[HSE] monoclinic Hf1 O8 Ti3 (C2/m, no. 12), ε_[001] = -1.5%, uniaxial: computed direct gap E_g,dir = 3.425 eV
[GGA-PBE] monoclinic As2 Cu3 I2 Ta1 (Cm, no. 8) (remark: doubtful: it includes the strain energy of another functional's geometry): energy relative to the ordered Cmm2 structure = 59.36 meV atom⁻¹
[GGA-PBEsol] antifluorite magnesium silicide: V/N = 21 Å^3/atom; vs observed: volume 21.22 Å³/atom (diffraction)
[PET-OMAD-S (machine-learned potential)] tetragonal Ag1 Nb1 Si2 (P4/nmm, no. 129): V/N = 15 Å^3/atom
[PET-MAD-S 1.6 (machine-learned potential)] tetragonal GaAs (gallium arsenide) (P4/mmm, no. 123): second-order elastic constant C11 = 121.9 GPa, second-order elastic constant C12 = 41.12 GPa, second-order elastic constant C13 = 43.20 GPa, second-order elastic constant C33 = 77.28 GPa, second-order elastic constant C44 = -8.26 GPa
[GGA-PBEsol] Na2Nb3S6 (R32), +2% uniaxial strain along [0001], other dimensions held: strain energy = 1.675 meV atom⁻¹, uniaxial stress (tension positive) = 1.724 GPa
[GGA-PBEsol] SiO2 (Cc), -1.2% uniaxial strain along [010] (remark: doubtful): m_h* (harmonic average over directions) = 2.396 m0
[PBE+D3(BJ)] orthorhombic Bi2 Cl1 I1 Se2 (Pmn2_1, no. 31), same cell size and shape as Bi2S2ICl: computed direct gap E_g,dir = 1.595 eV
[optB88-vdW] tetragonal Ba2 Hf1 O4 (I4/mmm, no. 139), under 12 GPa: frequency of the lowest Γ-point optical mode (negative values denote imaginary frequencies) = 109.8 1/cm
[r²SCAN] orthorhombic Cu1 F4 Mn1 (Cmmm, no. 65): computed band gap on the k-point mesh, which may exceed the true gap (0 if below 0.1 eV) = 0.00 eV
[r²SCAN] monoclinic Ge1 Sn1 (Cm, no. 8), +1% equibiaxial strain in (001), other strain components zero: DOS within ~0.2 eV of E_F = 0.406 states/eV per atom
[PBE+D3(BJ)] monoclinic Au1 Cu1 Na4 P2 (C2/m, no. 12), -1.5% (100) biaxial strain: computed electronic band gap = 0.4 eV
[r²SCAN] Ga4As3Bi (Pmm2): V/N = 25 Å^3/atom
[PBE+D3(BJ)] Br6 Cd2 Sn1, two-dimensional (2D) nanosheet: E_vac − E_CBM = 4.0 eV
[GGA-PBE] monoclinic Mo1 Si6 W2 (C2/m, no. 12), ε_[001] = +1.2%, uniaxial (remark: doubtful): DOS within ~0.2 eV of E_F = 0.090 states/eV per atom
[PET-MAD-S 1.6 (machine-learned potential)] hexagonal close-packed titanium: V/N = 17 Å^3/atom; vs observed: volume 17.64 Å³/atom (diffraction)
[r²SCAN] MoSe2, sheet (remark: without LO-TO splitting): maximum zone-center phonon frequency (no LO-TO splitting) = 353 1/cm
[GGA-PBEsol] hexagonal Al1 Ga1 In2 S6 (P-6m2, no. 187), under 2 GPa: m_h* (harmonic average over directions) = 0.784 m0
[SCAN] hexagonal TaC (tantalum carbide) (P-6m2, no. 187), same cell size and shape as TaN: DOS within ~0.2 eV of E_F = 0.679 states/eV per atom, avg. Fermi velocity v_F = 4.404 10⁵ m/s
[HSE06@PBE] tetragonal F6 Pb2 Zn1 (I4/mmm, no. 139): computed direct gap E_g,dir = 6.256 eV
[PBE+U] monoclinic Li6 Mn1 Ni2 O6 (C2/c, no. 15): heat of formation = -1.8 eV/atom
[GGA-PBEsol] hcp technetium, under uniaxial strain of +2.4% in the [1-100] direction, other dimensions fixed: mean nearest-neighbour distance = 2.691 angstrom, shortest Tc–X distance (X in the first shell) = 2.691 angstrom, distance from technetium to the furthest atom in its first coordination sphere = 2.771 angstrom
[LAK] rock-salt ScAs (Fm-3m): V/N = 21 Å^3/atom; vs observed: volume 20.39 Å³/atom (diffraction)
[GGA-PBEsol] Y2Mg3Cd5 (Amm2): V/N = 24 Å^3/atom
[PET-OMat-S (machine-learned potential)] In4PBiSb2 (Pmm2): V/N = 35 Å^3/atom
[HSE06@PBE] clinopyroxene MgGeO3 (C2/c), +3.6% uniaxial strain along [001]: computed direct gap E_g,dir = 4.489 eV; vs observed: unstrained MgGeO3 (Pbca): optical gap 5.68 eV (polycrystal, 295 K, diffuse reflectance)
[rSCAN] cubic BiSb (bismuth antimonide) (Fm-3m, no. 225) (remark: doubtful): DOS within ~0.2 eV of E_F = 0.178 states/eV per atom, avg. Fermi velocity v_F = 6.953 10⁵ m/s
[r²SCAN] SnSi3C2Ge2 (Pm): shortest C–X distance (X in the first shell) = 1.863 angstrom, distance from carbon to the furthest atom in its first coordination sphere = 1.963 angstrom
[rigid-ion Morse (force field)] monoclinic Mg3 O8 Zn5 (Pm, no. 6), ε_[001] = -1%, uniaxial: strain energy = 0.379 meV atom⁻¹, uniaxial stress (tension positive) = -1.017 GPa
[r2SCAN+rVV10] rhombohedral Bi1 Sb2 Sc1 Te6 (R3m, no. 160) (remark: doubtful: it includes the strain energy of another functional's geometry): heat of formation = -0.5 eV/atom
[GGA-PBEsol] tetragonal Cd1 Hg1 Te2 (P-4m2, no. 115), +2% (100) biaxial strain: strain energy = 5.165 meV atom⁻¹, mean in-plane normal stress in the tension-positive convention = 1.286 GPa
[SevenNet-l3i5+D3(BJ) (machine-learned potential)] monoclinic Cl8 Sc1 Ta1 (P2, no. 3): heat of formation = -1.7 eV/atom